First-principles data

HSE run on LaCu₂InO₄ (P-3m1), (11-20)-oriented surface, d_slab = 5.4 Å finished: calculated band gap = 1.73 eV
HSE run on Rh₂ZnIn₂ (P4/mbm) finished: calculated band gap = 0.00 eV
r²SCAN run on wurtzite MgSe, point defect Sb_Mg, on 1 of 24 sublattice sites finished: net magnetic moment of the simulation cell (spin only) = 1 Bohr magnetons, maximum site-projected spin moment = 0.400 Bohr magnetons
r2SCAN-L run on Y₂Pd₃AgAl₄ (C222), point defect Au_Pd (4-fold site), on 1 of 9 sublattice sites finished: N(E) within ~0.4 eV of EF = 0.598 states/eV per atom
GGA-PBEsol run on TaV₂Ge₆ (C222), point defect Hf_V, on 1 of 8 sublattice sites finished: ΔE_sub = -0.71 eV
r2SCAN-L run on AuSnSb (R3) finished: N(E) within ~0.4 eV of EF = 0.471 states/eV per atom
OFR2 run on URuSn (P-62m) (remark: doubtful: it includes the strain energy of another functional's geometry) finished: heat of formation = -0.25 eV atom⁻¹
PBEsol+DMFT run on Co₅Rh₂Ni (Cm) finished: maximum PM-phase persistent d-shell moment = 0.890 Bohr magnetons, max. d-shell μ_inst = 1.660 Bohr magnetons, effective mass enhancement = 2.126
HSE run on ilmenite-type ZnSnO₃, point defect Nb_Zn, on 1 of 8 sublattice sites finished: calculated widest DOS gap near the Fermi level EF = 1.885 eV, calculated energy of the lowest unoccupied state relative to the highest occupied state = 0.000 eV [experimental value: undoped ZnSnO3 (R-3): band gap = 3.7 eV (powder, optical absorption)]
GGA-PBEsol run on LiCu2TaS4 (P-42m) finished: bulk modulus = 27 GPa
HSE run on TiRh₅Ga₄ (P4/mmm) finished: N(E) within ~0.2 eV of EF = 0.217 states/eV per atom
GGA-PBEsol run on TiCoGe (P31m) finished: unit-cell edge length a = 6.080 Å, lattice parameter c = 3.726 Å
BEEF-vdW run on SrMg₅In₂ (Immm), point defect Al_In, on 1 of 6 sublattice sites finished: ΔE_sub = 0.30 eV
r2SCAN-L run on CsRbInBiI₆ (F-43m) finished: mean atomic volume = 49.6 Å³/atom
GGA-PBEsol run on Hf3Zr2CN4 (C2/m), W substituting for Zr, 1 in 6 finished: N(E) within ~0.4 eV of EF = 0.310 states/eV per atom
LDA run on Hf₂SnSe₆ (P-31m), nanosheet, 3-layer slab finished: EA = 5.95 eV
SevenNet-l3i5 (machine-learned potential) run on MoCo₃Ni₄ (I4/mmm) finished: lowest ω_opt(Γ) (< 0 if imaginary) = 126.9 cm⁻¹
r²SCAN run on B₆P₂AsSb₃ (P3m1), point defect V_B× (next to 3 As and 1 Sb), calculated in a cell of 48 atoms (remark: doubtful: the moment doesn't fit the electron count, so bands are partly filled on this k-mesh) finished: calculated energy of the lowest unoccupied state relative to the highest occupied state = 0.000 eV
HSE12 run on ordered Sc₀.₇₅In₀.₂₅N (Pmmn), (010)-oriented surface, d_slab = 11.3 Å finished: EA = 2.36 eV
PET-MAD-S 1.6 (machine-learned potential) run on Ti₅WZn₂ (I4/mmm) finished: heat of formation = -0.12 eV atom⁻¹
HSE run on W2NiB2 (Immm) (remark: doubtful: it includes the strain energy of another functional's geometry) finished: heat of formation = -0.45 eV atom⁻¹
LDA run on Rb3TaSe2Po2 (Fmm2), (110) surface, 21.2 Å film (remark: doubtful: the cell isn't fully relaxed) finished: E_surf = 0.25 J/m²
GGA-PBEsol run on AgCu₂AuSn₂ (C2/c), point defect Hg_Ag, on 1 of 6 sublattice sites finished: unit-cell edge length a = 5.818 Å, unit-cell parameter b = 12.62 Å, lattice parameter c = 5.864 Å, average distance from the dopant site to its 10 nearest neighbors = 2.909 Å, volumetric strain based on volume per atom = 0.999 %
r²SCAN run on YPo (Fm-3m), point defect Bi_Po, 6.25% Bi-doped finished: unit-cell edge length a = 6.338 Å, average distance from the dopant site to its 6 nearest neighbors = 3.085 Å, volumetric strain based on volume per atom = 0.059 %